DFT results

Compound & Symmetry & Functional & Bulk modulus [GPa] & experiment \\
\hline
Cs2GeClBr5 & I4mm & DFT (PBEsol) & 11 & - \\
InCuNi$_{2}$ & No. 123 & DFT (PBEsol) & 166 & - \\
Sn$_{8}$PtIr$_{3}$ & No. 221 & SevenNet-l3i5 (machine-learned potential) & 103 & - \\
CsCl-type CsBr & No. 221 & DFT (PBEsol) & 16 & bulk modulus = 16.7 GPa \\
LaRh2NiB & P4/mmm & HSE06 hybrid DFT & 170 & - \\
CuNiZr$_{4}$ & No. 65 & EAM (force field) & 111 & - \\
CdZnMgS$_{3}$ & No. 1 & DFT (PBEsol) & 65 & - \\
ZrSi$_{2}$O$_{6}$ & No. 162 & DFT (PBEsol) & 257 & - \\
Hf2Zr4BC3 & C2 & PET-OMAD-S (machine-learned potential) & 142 & - \\
Al$_{5}$P$_{2}$Sb$_{3}$ & No. 160 & DFT (PBEsol) & 63 & - \\
In$_{2}$MgRh$_{3}$ & No. 164 & PET-OMAD-S (machine-learned potential) & 152 & - \\
VTaMo$_{2}$C$_{4}$ & No. 166 & MACE-MPA-0 (machine-learned potential) & 331 & - \\
Al$_{4}$NbTi$_{3}$ & No. 5 & MACE-MPA-0 (machine-learned potential) & 130 & - \\
rutile-type ZrO$_{2}$ & - & DFT (PBEsol) & 211 & ZrO2 (phase not stated): bulk modulus = 212 GPa \\
NaGeAs & R3m & SevenNet-l3i5+D3(BJ) (machine-learned potential) & 28 & - \\
Al$_{3}$Cu & No. 223 & PET-OMAD-S (machine-learned potential) & 86 & - \\
FeRbO$_{6}$Cl & No. 149 & MACE-MPA-0 (machine-learned potential) & 46 & - \\
B$_{4}$P$_{2}$AsSb & No. 25 & PET-MAD-S 1.6 (machine-learned potential) & 142 & - \\
AlCuCoTi & No. 25 & PET-OMat-S (machine-learned potential) & 136 & - \\
LuScGe2 & Amm2 & DFT (PBEsol) & 95 & - \\
Hg4ZnSe4Te & Imm2 & DFT (PBEsol) & 51 & - \\
K2Na2SnO4 & C2/m & SevenNet-l3i5+D3(BJ) (machine-learned potential) & 50 & - \\
BiAsTa2O8 & P-1 & DFT (PBEsol) & 77 & - \\
Cu$_{4}$NiPd & No. 123 & HSE06 hybrid DFT & 147 & - \\
Ga$_{3}$PtMg$_{3}$Ge$_{2}$ & No. 189 & HSE06 hybrid DFT & 81 & - \\
TaCuAuAgTe$_{4}$ & No. 16 & PET-MAD-S 1.6 (machine-learned potential) & 28 & - \\
AgOsY$_{2}$C & No. 123 & HISS & 129 & - \\
AlGa$_{2}$BSb$_{4}$ & No. 156 & DFT (PBEsol) & 59 & - \\
Ga$_{5}$PAs$_{2}$Sb$_{2}$ & No. 44 & PET-OMat-S (machine-learned potential) & 54 & - \\
InAgAu$_{4}$ & No. 12 & r2SCAN meta-GGA & 127 & - \\
SnB$_{2}$O$_{3}$Cl$_{2}$ & No. 157 & rVV10 & 92 & - \\
LiNbO3-type MgTiO3 & R3c & rigid-ion Morse (force field) & 195 & MgTiO3 (R-3): bulk modulus = 161 GPa (single crystal, high-pressure single-crystal X-ray diffraction) \\